Computed values

Formula	Space group	System	lab value	Method	Calculated band gap [eV]
ordered Cs0.5K0.5CdAs	C2/m, no. 12	-	-	HISS	0.76
MgV2Te4	C2/m, no. 12	-	-	HSE12	0.00
Ni2AgGa2	P-3m1, no. 164	on the lattice of Pt2AgGa2	-	PBEsol+SOC	0.00
TlMgGaCl6	P312	on the lattice of TlMgInCl6	-	vdW-DF2	2.50
ScInC	R-3m, no. 166	on the lattice of ScInO	-	HISS	0.00
Cs2Li4Br5Cl	I-42m	+1.2% shear strain between [100] and [001]	-	CAM-B3LYP	8.86
ordered Si0.5Ge0.1Sn0.4	I-4m2, no. 119	at 2 GPa	-	DFT-PBEsol	0.17
Sc2O3	R-3	-	Sc2O3 (cubic, Ia-3): band gap = 6.0 eV	DFT (r2SCAN)	4.68
manganese hexafluorotitanate (MnTiF6)	R-3, no. 148	-	-	B3PW91	4.03
ordered Mg0.2Cd0.4Zn0.4O	R3m, no. 160	-	-	HLE17	1.47
In4Al2AsSb5	P3m1	-	-	HSE12s	0.30
diphosphorus trisulfide (P2S3)	R-3m, no. 166	-	-	HSE06+D3	0.66
gahnite (zinc aluminate)	-	-3% biaxial strain in the (110) plane	-	MS-PBEl	4.34
AgIn2SbTe2	I-4m2, no. 119	-	-	DFT-PBEsol	0.00
B2Al4Sb5As	P3m1, no. 156	-	-	hybrid DFT (HSE06)	0.41
zinc-blende AlAs	F-43m	+2% biaxial strain in the (111) plane, other dimensions held	unstrained AlAs (F-43m): band gap = 2.16 eV	PBEsol+D4	1.27